Simulation summary

ZnAg2BaF8 [P-1] was studied in r²SCAN+rVV10, where its electronic density of states near the Fermi level (within about 0.4 eV) equals 0.404 states/eV per atom. An Au-on-Ag substitution (AuAg) in InCd2AgSe4 [I-42m] (1 in every 4 substituted) was studied in HSE, where its substitution energy equals 0.65 eV. A (001) film of LaCoGe2 (about 8 Å thick) was studied in HSE, where its electronic density of states near the Fermi level (within about 0.2 eV) equals 0.505 states/eV per atom. Within HSE, an As-on-Te substitution (AsTe) (site 2 of 3) in Ge7SSe3Te3 [Cm] (1 in every 12 substituted) is found to have a calculated largest spacing between adjacent energy levels near the Fermi level of 0.602 eV and a calculated HOMO-LUMO energy gap ΔEHL of 0.000 eV. a Bi2S2Se(010) slab [Immm] (thickness t = 5.5 Å) was studied in r²SCAN, where its ionization potential (IP) equals 5.51 eV. Within HSE, Ag2SiSeTe2 [Cmc21] is found to have a calculated VBM–CBM gap of 1.15 eV. A Br-on-Cl substitution (BrCl) in NbRb2Cl6 [Fm-3m] (1 in every 24 substituted) was studied in SOGGA, where its electronic density of states near the Fermi level (within about 0.4 eV) equals 0.791 states/eV per atom. Within GGA-PBEsol, a neutral Ca-on-Sb antisite defect (CaSb) (5-fold site) in Pd4MgCa2Sb3 [P-4m2] (supercell size: 30 atoms, reference: pure elements) is found to have a formation energy of 1.20 eV. AlPd2Zr3 [P4/mmm] was studied in PET-MAD-S 1.6 (machine-learned potential) (remark: doubtful: it relaxed to a cell whose proportions differ from the given one's by over 8%), where its G_Hill equals 27.91 GPa, its modulus of elasticity (Hill average) equals 77.47 GPa, its second-order elastic constant C11 equals 122.2 GPa, its second-order elastic constant C12 equals 101.4 GPa, its second-order elastic constant C13 equals 114.9 GPa and its second-order elastic constant C33 equals 156.8 GPa. Ag2Au3Sn [C2] was studied in r²SCAN, where its reflectance at 589 nm equals 74.92 %, its optical constant n at 589 nm equals 1.591 and its optical constant k at λ = 193 nm equals 1.581. In experiments on HgO (Pnma), the band gap is 1.9 eV (powder). HgO [P3221] was studied in HSE06+D3 (remark: doubtful: two programs disagree under rev-vdW-DF2), where its calculated largest spacing between adjacent energy levels near the Fermi level equals 2.675 eV and its calculated HOMO-LUMO energy gap ΔEHL equals 2.675 eV. Within r²SCAN, a neutral Ga-on-In antisite (site 1 of 3) in In5GaN6 [R3] (24-atom cell) is found to have an average nearest-neighbor outward relaxation at the defect site of -0.156 Å and a largest host-atom relaxation distance of 0.167 Å. Within HSEsol, a neutral vacancy on the C sublattice (VC) (next to 1 Mo, 1 Nb and 4 Ti) in MoNbTi6C4 [R3m] (24-site supercell) is found to have an electronic density of states near the Fermi level (within about 0.4 eV) of 0.512 states/eV per atom. Within MACE-MPA-0 (machine-learned potential), AlY3N [Pm-3m] is found to have a mean atomic volume of 21.9 Å³ per atom. Ir3Co [I4/mmm] was studied in PBEsol+DMFT, where its largest local d moment surviving at long times in the paramagnet equals 0.589 μB, its max. d-shell μ_inst equals 1.597 μB and its quasiparticle mass renormalization equals 1.383. Cu2AsCl [P3m1] was studied in BLYP, where its electronic density of states near the Fermi level (within about 0.2 eV) equals 0.425 states/eV per atom and its average vF equals 4.384 10⁵ m/s. an AlCuSeTe(010) slab [Cc] (thickness t = 12.2 Å) was studied in HSE, where its calculated minimum direct energy gap equals 2.468 eV. Within r²SCAN, a CuPd2Sc(100) slab [I4/mmm] (thickness t = 4.0 Å) is found to have an E_surf of 1.69 J m-2. Within HSE, Al6Rh6SiGe2 [R-3] is found to have a mean atomic volume of 15.0 Å³ per atom. Within r²SCAN, neutral H in an interstitial position (H_i) in PbPdF6 [R-3m] (32-site supercell) is found to have a largest host-atom relaxation distance of 0.473 Å. Ni4RhPd3As2P2 [I4mm] was studied in GGA-PBEsol, where its mean atomic volume equals 12.9 Å³ per atom. Within SevenNet-0 (machine-learned potential), Hf substituting for Nb in C14 NbCo2 [P63/mmc] (1 in 12) is found to have a substitution energy of -0.64 eV. a Cd4S3Te(010) slab [Cm] (thickness t = 4.2 Å) was studied in r²SCAN+rVV10, where its electron affinity (EA) equals 3.50 eV. Within HISS, a NiPt3Fe2(110) slab [P4/mmm] (thickness t = 7.6 Å) is found to have a calculated VBM–CBM gap of 0.00 eV.